First-principles data

Q: What does HSE06 hybrid DFT give for InAlAsSb [Pmm2]?
A: The calculated energy gap is 0.8 eV.

Q: What does GGA-PBEsol give for Co4HfZrSi4 [Cmmm] (+2.25% [001]/[100] shear strain)?
A: The calculated energy gap is 0.0 eV.

Task: estimate the GGA-PBE result for SnGe3Si2N8 [Pm] (-0.5% equibiaxial strain in (001)).
Answer: E_strained − E_unstrained 0.740 meV per atom and average in-plane stress (tensile positive) -1.428 GPa

Q: What does GGA-PBE give for TiNbSi4 [Amm2] (-1.5% equibiaxial strain in (001))?
A: The atomic volume is 14 A^3/atom.

Q: What does r2SCAN+D3(BJ) give for hcp Cd?
A: The atomic volume is 21 A^3/atom.
Experiment gives Cd (P63/mmc) a volume of 21.59 Å³/atom (diffraction).

Task: estimate the rev-vdW-DF2 result for 1T-SnSe2 (-2% uniaxial deformation along [1-100]).
Answer: atomic volume 27 A^3/atom
Measurements on unstrained SnSe2 (P-3m1) find a volume of 25.74 Å³/atom (diffraction).

Task: estimate the GGA-PBEsol result for Cs2ScAgCl6 [P4/mmm] (P4/mmm atomic arrangement with 67% mixed pairs).
Answer: ΔE relative to the Fm-3m configuration 18.73 meV per atom

Q: What does WC give for K2MoCl6 [Fm-3m]?
A: The atomic volume is 26 A^3/atom.
When it is measured, the volume is 26.55 Å³/atom (diffraction).

Task: estimate the r2SCAN meta-GGA result for Ta2S5 [Cmmm].
Answer: atomic volume 25 A^3/atom

Q: What does MACE-MPA-0 (machine-learned potential) give for PdCuSn8 [C222]?
A: The atomic volume is 25 A^3/atom.

Q: What does GGA-PBEsol give for GaVC2 [P63mc]?
A: The formation energy from the elements is 0.4 eV per atom.

Task: estimate the GGA-PBEsol result for a two-dimensional structure of HfTiS2Se2 (isotropic in-plane strain of +3%) (remark: doubtful).
Answer: conduction band minimum below the vacuum level 5.5 eV

Task: estimate the PET-MAD-S 1.6 (machine-learned potential) result for Ba2Bi2O2Se3 [C2/m] (+1.5% uniaxial deformation along [010]).
Answer: E_strained − E_unstrained 1.211 meV per atom and uniaxial stress (tension positive) 0.950 GPa

Task: estimate the GGA-PBEsol result for ZrMoN2 [Pmma].
Answer: atomic volume 11 A^3/atom

Q: What does GGA-PBEsol give for SnGe [F-43m]?
A: The isotropic shear modulus μ (Hill approximation) is 29.74 GPa, the modulus of elasticity (Hill average) is 75.03 GPa, the total energy with respect to the Pmma structure is -31.81 meV per atom, the isotropic Poisson ratio (VRH) is 0.262, the empirically predicted hardness HV is 4.490 GPa and the polycrystalline longitudinal elastic wave velocity vl is 4.086 km s⁻¹.

Q: What does GGA-PBEsol give for NaLiTaNbO6 [R3]?
A: The unit-cell edge length a is 5.344 Å, the lattice parameter c is 13.76 Å, the density ρ is 5.851 g cm⁻³, the average nearest-neighbour interatomic distance is 1.974 Å, the shortest Li–neighbor distance in the first coordination shell is 2.191 Å and the distance from lithium to the furthest atom in its first coordination sphere is 2.235 Å.